DFT results

## Cd3Zn2SeTe4 (Imm2)
HSE06 results
V/N: 31.4 Å³/atom

## orthorhombic CdMgTe₃Zn (Imm2, #44)
r²SCAN results
V/N: 32.5 Å³/atom

## hexagonal CrPt₃ (P6₃/mmc, #194)
TM results
V/N: 14.5 Å³/atom
observed: CrPt3 (Pm-3m): volume 14.52 Å³/atom (diffraction)

## tetragonal Ag₄AuCuN₂Te₈ (P4̄, #81)
r²SCAN+SOC results
V/N: 26.3 Å³/atom

## orthorhombic Nb₂Pd₃ (Fmmm, #69)
r²SCAN results
V/N: 15.9 Å³/atom

## tetragonal AuPtTi (I4mm, #107)
PET-MAD-S 1.6 (machine-learned potential) results
V/N: 16.3 Å³/atom

## MnCoPt2Ni2 (P2/m)
SevenNet-0 (machine-learned potential) results
V/N: 12.6 Å³/atom

## cubic PtGe₂ (platinum digermanide) (Fm3̄m, #225)
optB88-vdW results
V/N: 19.4 Å³/atom
observed: PtGe2 (Pnnm): volume 17.39 Å³/atom (diffraction)

## monoclinic ordered Mg₀.₅Zn₀.₅Te (Pm, #6)
r²SCAN results
V/N: 31.1 Å³/atom

## monoclinic Pt₃S₃Se₄TeTi (Cm, #8)
r²SCAN+D3(BJ) results
V/N: 21.3 Å³/atom

## monoclinic BrO₂SrTl (P2₁/m, #11)
MACE-MPA-0 (machine-learned potential) results
V/N: 25.5 Å³/atom

## L21 Ni₂SnZr
r²SCAN results
V/N: 15.4 Å³/atom
observed: volume 15.45 Å³/atom (diffraction)

## monoclinic ordered NbMo₀.₂₅W₀.₇₅B (Cm, #8)
PBEsol results
V/N: 12.7 Å³/atom

## CaRu2Ga5 (C2/m)
HSE06 results
V/N: 17.3 Å³/atom

## tetragonal BrH₈ISb₂ (P4mm, #99)
vdW-DF-C09 results
V/N: 15.5 Å³/atom

## orthorhombic BaZnOS (barium zinc oxysulfide) (Cmc2₁, #36)
SevenNet-0+D3(BJ) (machine-learned potential) results
V/N: 21.5 Å³/atom
observed: BaZnOS (Cmcm): volume 19.47 Å³/atom (240 K, diffraction)

## orthorhombic BaFeO₅Sr₂ (Immm, #71)
SevenNet-l3i5 (machine-learned potential) results
V/N: 15.3 Å³/atom

## monoclinic ordered Sc₀.₁Ga₀.₁Al₀.₈N (C2/m, #12)
GAM results
V/N: 8.9 Å³/atom

## orthorhombic AlGa₂P₂Sb (Fmmm, #69)
r²SCAN results
V/N: 19.1 Å³/atom

## rhombohedral N₂YZr (R3̄m, #166)
PBEsol results
V/N: 12.8 Å³/atom

## cubic Al₈Pt₇Ru (Pm3̄m, #221)
r²SCAN results
V/N: 14.2 Å³/atom

## hexagonal GaIrV (P6̄2m, #189)
r²SCAN+rVV10 results
V/N: 13.8 Å³/atom

## tetragonal Ga₂Ni₅Si (I4/mmm, #139)
SevenNet-0 (machine-learned potential) results
V/N: 11.6 Å³/atom

## triclinic Al₂AsGa₂In₂P₃Sb₂ (P1, #1)
r²SCAN results
V/N: 25.2 Å³/atom